{"formula": "Rh2ZnIn5", "sg": "P42/m", "xc": "r2SCAN", "lattice constant a [Å]": 6.903, "lattice constant c [Å]": 7.204, "density [g/cm³]": 8.179, "mean distance to the nearest neighbour [Å]": 2.613, "shortest distance between two atoms [Å]": 2.591}
{"formula": "tetragonal SnNi6Cr", "sg": "No. 123", "case": "Ti_Cr defect, substitution level 1/4", "xc": "r2SCAN", "lattice constant a [Å]": 3.624, "lattice constant c [Å]": 7.189, "mean distance from the doped site to its 12 nearest neighbours [Å]": 2.524, "change in volume per atom [%]": 0.530}
{"formula": "Lu2Si2O7", "sg": "C2/m", "xc": "r2SCAN", "lattice constant a [Å]": 6.758, "lattice constant b [Å]": 8.831, "lattice constant c [Å]": 4.727, "experiment": "a = 6.762, b = 8.835, c = 4.711 Å (293 K, X-ray diffraction, on the paper's own axes)"}
{"formula": "orthorhombic In7P3As3Sb", "sg": "No. 44", "xc": "r2SCAN", "lattice constant a [Å]": 4.304, "lattice constant b [Å]": 4.304, "lattice constant c [Å]": 42.57}
{"formula": "monoclinic NbTaO5", "sg": "No. 11", "case": "N_O defect (next to 3 Nb), 10% N-doped", "xc": "r2SCAN", "lattice constant a [Å]": 3.894, "lattice constant b [Å]": 3.868, "lattice constant c [Å]": 13.09, "mean distance from the doped site to its 3 nearest neighbours [Å]": 2.094, "change in volume per atom [%]": 1.105}
{"formula": "rhombohedral ZnCd2S2Se", "sg": "No. 146", "case": "P_Se defect (next to 4 Cd), substitution level 1/4", "xc": "r2SCAN", "lattice constant a [Å]": 7.022, "lattice constant c [Å]": 20.33, "mean distance from the doped site to its 4 nearest neighbours [Å]": 2.482, "change in volume per atom [%]": -0.982}
{"formula": "orthorhombic Zr6N2O", "sg": "No. 58", "xc": "r2SCAN", "lattice constant a [Å]": 5.200, "lattice constant b [Å]": 5.656, "lattice constant c [Å]": 9.859, "density [g/cm³]": 6.773, "mean distance to the nearest neighbour [Å]": 2.266, "shortest distance between two atoms [Å]": 2.247}
{"formula": "RbCl3", "sg": "P-1", "case": "Se substituting for Cl (site 2 of 3), 1 in 18", "xc": "HSE06", "lattice constant a [Å]": 6.267, "lattice constant b [Å]": 7.250, "lattice constant c [Å]": 8.764, "mean distance from the doped site to its 2 nearest neighbours [Å]": 2.385, "change in volume per atom [%]": 2.264}
{"formula": "MgPd3O6", "sg": "Cmmm", "case": "Li substituting for Mg, 1 in 4", "xc": "r2SCAN", "lattice constant a [Å]": 7.104, "lattice constant b [Å]": 9.944, "lattice constant c [Å]": 3.095, "mean distance from the doped site to its 8 nearest neighbours [Å]": 2.322, "change in volume per atom [%]": -0.256}
{"formula": "tetragonal RuMn4Nb5", "sg": "No. 123", "case": "Co_Ru defect, substitution level 1/4", "xc": "r2SCAN", "lattice constant a [Å]": 3.067, "lattice constant c [Å]": 15.39, "mean distance from the doped site to its 14 nearest neighbours [Å]": 2.863, "change in volume per atom [%]": -0.321}
{"formula": "tetragonal NiNbSi2", "sg": "No. 129", "xc": "r2SCAN", "lattice constant a [Å]": 3.556, "lattice constant c [Å]": 8.681, "density [g/cm³]": 6.287, "mean distance to the nearest neighbour [Å]": 2.442, "mean distance from Ni to its 8 nearest neighbours [Å]": 2.404}
{"formula": "rhombohedral Co5Ru2", "sg": "No. 166", "xc": "r2SCAN", "lattice constant a [Å]": 2.584, "lattice constant c [Å]": 43.23, "density [g/cm³]": 9.899, "mean distance to the nearest neighbour [Å]": 2.511, "shortest distance between two atoms [Å]": 2.481}
{"formula": "CoB", "sg": "Cmcm", "xc": "PBEsol", "lattice constant a [Å]": 2.812, "lattice constant b [Å]": 7.138, "lattice constant c [Å]": 3.021, "density [g/cm³]": 7.637, "mean distance to the nearest neighbour [Å]": 1.947, "mean distance from Co to its 7 nearest neighbours [Å]": 2.093, "experiment": "CoB (Pnma): density 7.32 g/cm³ (theoretical density)"}
{"formula": "orthorhombic Y3Si", "sg": "No. 62", "xc": "r2SCAN", "lattice constant a [Å]": 7.721, "lattice constant b [Å]": 9.198, "lattice constant c [Å]": 6.319, "density [g/cm³]": 4.364, "mean distance to the nearest neighbour [Å]": 2.943, "shortest distance between two atoms [Å]": 2.926}
{"formula": "tetragonal Be2SSe", "sg": "No. 115", "xc": "r2SCAN", "lattice constant a [Å]": 3.547, "lattice constant c [Å]": 5.013}
{"formula": "orthorhombic PtCs2Cl2Br2", "sg": "No. 25", "case": "Se_Br defect, substitution level 1/8", "xc": "HSE06", "lattice constant a [Å]": 4.831, "lattice constant b [Å]": 7.734, "lattice constant c [Å]": 7.737, "mean distance from the doped site to its nearest neighbour [Å]": 2.337, "change in volume per atom [%]": 0.506}